First-principles data

Within r²SCAN+D3, NaCl-type barium selenide is found to have an electronic permittivity of 4.79. In experiments on BaSe (Fm-3m), the electronic permittivity is 4.97 (rock-salt).
Within HSE, spinel ZnGa2O4 (Fd-3m) is found to have an electronic permittivity of 3.65. In the lab, it shows an electronic permittivity of 3.78 (single crystal, infrared ellipsometry).
Within r²SCAN+D3, Be2(BO3)(OH) (Pbca) is found to have an electronic permittivity of 2.56.
Mg4Nb2O9 (P-3c1) was studied in GGA-PBEsol, where its electronic permittivity equals 4.09.
Within r²SCAN+D3, BaGa2Si2O8 (C2/c) is found to have an electronic permittivity of 2.71.
Within r²SCAN with independent particles and HSE06's gap, beta-cadmium diphosphide (P43212) (at the r2SCAN geometry) is found to have an electronic permittivity of 8.45. In the lab, CdP2 (tetragonal) shows an electronic permittivity of 8.1 (single crystal, in the basal plane, 300 K, infrared reflectivity oscillator fit).
Within PBE0, rhombohedral KIO3 (R3m) is found to have an electronic permittivity of 3.02.
Within r²SCAN, wolframite-type magnesium tungstate (P2/c) is found to have an electronic permittivity of 4.06.
Within HSE, chalcopyrite ZnSiAs2 (I-42d) (on the r2SCAN structure) (remark: on the structure from r²SCAN) is found to have an electronic permittivity of 10.3. As measured, ZnSiAs2 (I-42d) has an electronic permittivity of 10.475 (along c).
BaSm2Ti4O12 (Pm) was studied in RPBE, where its electronic permittivity equals 5.61.
paratellurite (tellurium dioxide) (at the r2SCAN geometry) was studied in r²SCAN with independent particles and HSE06's gap, where its electronic permittivity equals 4.86. In experiments on it, the electronic permittivity is 5.38 (alpha, tetragonal paratellurite, single crystal, along c, 300 K, FT-IR reflectance).
YGG (yttrium gallium garnet) was studied in PBE0, where its electronic permittivity equals 3.64. As measured, it has an electronic permittivity of 3.72 (garnet).
Within PBE+D3, olivine lithium iron phosphate (remark: D3 may have made this false) is found to have an electronic permittivity of 3.82.
rhombohedral bismuth telluride (crystal structure from r2SCAN with D4 dispersion) was studied in r²SCAN, where its electronic permittivity equals 23.0. In experiments on it, the electronic permittivity is 85 (in the basal plane).
Within BLYP, fergusonite lanthanum niobate is found to have an electronic permittivity of 4.46.
rock-salt SrSe (Fm-3m) was studied in HSEsol, where its electronic permittivity equals 4.76. Experiment gives it an electronic permittivity of 4.9 (rock-salt).
rock-salt strontium oxide (Fm-3m) was studied in r²SCANh, where its electronic permittivity equals 3.39. As measured, SrO (Fm-3m) has an electronic permittivity of 3.45 (rock-salt).
Within r²SCAN0, strontium yttrium niobate (P21/c) is found to have an electronic permittivity of 3.82.
potassium dimolybdate (P-1) was studied in HSE06+D3, where its electronic permittivity equals 3.04.
Within r²SCAN, tausonite (strontium titanate) is found to have an electronic permittivity of 5.64. Experimentally, SrTiO3 (Pm-3m) has an electronic permittivity of 5.2 (perovskite).
samarium aluminate (Pnma) was studied in r²SCAN0, where its electronic permittivity equals 3.78.
Ba3V4O13 (C2/c) was studied in HSEsol, where its electronic permittivity equals 3.21.
Within B3LYP, europium(III) tungstate (C2/c) is found to have an electronic permittivity of 3.71.
Within r²SCANh, rutile magnesium fluoride is found to have an electronic permittivity of 1.92. In the lab, it shows an electronic permittivity of 1.9 (rutile).